Calculated properties

TiSiC2 (P63mc) (+1% biaxial strain in the (0001) plane) was studied in WC, where its computed smallest direct gap equals 1.043 eV.
A freestanding sheet of ZrSnS4 was studied in DFT (r2SCAN), where its computed smallest direct gap equals 1.310 eV.
Within hybrid DFT (HSE06), a freestanding sheet of Pb2SSe is found to have a computed smallest direct gap of 1.887 eV.
YInGa2Al2P6 (Cm) (-0.8% biaxial strain in the (010) plane) was studied in DFT-PBEsol, where its computed smallest direct gap equals 1.223 eV.
Within DFT (LDA), ZrPtSi (F-43m) (-1.5% biaxial strain in the (001) plane, other dimensions held) is found to have a computed smallest direct gap of 1.849 eV.
Y3InN4 (R-3m) (-0.8% uniaxial strain along [0001]) was studied in DFT (LDA), where its computed smallest direct gap equals 1.390 eV.
Within HSE06@PBE, Pb2BiTaO6 (R-3) (+2% uniaxial strain along [11-20]) is found to have a computed smallest direct gap of 2.977 eV.
vacancy-ordered double perovskite Cs2SnCl6 (Fm-3m) was studied in DFT (LDA), where its computed smallest direct gap equals 2.423 eV. Measurements on Cs2SnCl6 (Fm-3m) find a band gap of 3.9 eV (vacancy-ordered double perovskite).
InAlPAs (P3m1) was studied in hybrid DFT (HSE06), where its computed smallest direct gap equals 1.633 eV.
Within DFT-PBE, cubic perovskite CsHgF3 (+1.2% biaxial strain in the (001) plane) is found to have a computed smallest direct gap of 2.648 eV.
hexagonal CsMgCl3 (P63/mmc) (-3.6% biaxial strain in the (0001) plane) was studied in GW (G₀W₀@PBE), where its computed smallest direct gap equals 7.872 eV. Experiment gives unstrained CsMgCl3 (P63/mmc) a band gap of 8.5 eV.
Within DFT (r2SCAN), YScN2 (P4/mmm) (+2% uniaxial strain along [110]) is found to have a computed smallest direct gap of 0.408 eV.
Tl2PbSnICl5 (Pmmm) was studied in hybrid DFT (HSE06), where its computed smallest direct gap equals 1.746 eV.
Within GW (G₀W₀@PBE), 4H-SiC (P63mc) (started as P63mc (form 1)) is found to have a computed smallest direct gap of 4.343 eV. Experimentally, SiC (3C, F-43m) has a smallest direct gap of 6.0 eV (298 K).
Within GW (G₀W₀@PBE), ScCl3 (R-3) (+4.5% biaxial strain in the (0001) plane) is found to have a computed smallest direct gap of 6.763 eV.
Within DFT-PBEsol, LaBiIn2O6 (P-3m1) (-2.4% biaxial strain in the (0001) plane, other dimensions held) is found to have a computed smallest direct gap of 2.541 eV.
Within HSE06@PBE, Pb2AlNbO6 (P4/mmm) is found to have a computed smallest direct gap of 2.373 eV.
Within DFT (LDA), CdV2O6 (Fm-3m) (at 10 GPa) (remark: doubtful: the gap is so narrow that the bands may be crossed or inverted) is found to have a computed smallest direct gap of 0.031 eV.
NaBH8O7 (P-1) (-1% biaxial strain in the (001) plane) was studied in vdW-DF-C09, where its computed smallest direct gap equals 3.922 eV.
Within HSE06@PBE, Lu2InGaO6 (P-6m2) is found to have a computed smallest direct gap of 3.981 eV.
Within HSEsol, a freestanding sheet of CuInTe2 is found to have a computed smallest direct gap of 1.527 eV.
Within PBE0@PBE, Si2CO6 (C222) is found to have a computed smallest direct gap of 8.902 eV.
Within PBEsol0, Li2TiWO6 (R3) (on the lattice of Li2HfWO6) is found to have a computed smallest direct gap of 5.054 eV.
In2BPAs2 (I-4m2) was studied in HSE06+D3(BJ), where its computed smallest direct gap equals 0.510 eV.
Within DFT-PBE, Rb2PtH4 (I4/mmm) is found to have a computed smallest direct gap of 2.591 eV.
Within DFT (LDA), a freestanding sheet of SnSSe (on the lattice of PtSSe) is found to have a computed smallest direct gap of 1.252 eV.
KI (Pm-3m) was studied in PBE+SOC, where its computed smallest direct gap equals 3.286 eV. As measured, KI (rocksalt, Fm-3m) has a band gap of 6.3 eV (80 K, direct, Γ15(3/2)-Γ1 interband threshold, optical absorption).
Within GW (G₀W₀@PBE), LaTaO4 (P-4m2) (on the lattice of YTaO4) is found to have a computed smallest direct gap of 3.116 eV.
TaNO (C2/m) (-1.6% uniaxial strain along [001]) was studied in DFT-PBEsol, where its computed smallest direct gap equals 2.369 eV. When unstrained TaNO (C2/m) is measured, the smallest direct gap is 2.59 eV (powder, optical).
KBiO2 (R-3m) (on the lattice of RbBiO2) was studied in DFT-PBE, where its computed smallest direct gap equals 1.800 eV.
BiAsO4 (I-4) was studied in TPSS, where its computed smallest direct gap equals 3.436 eV.
Within DFT-PBE, GeSi2O6 (C222) (-1.5% biaxial strain in the (001) plane) is found to have a computed smallest direct gap of 4.516 eV.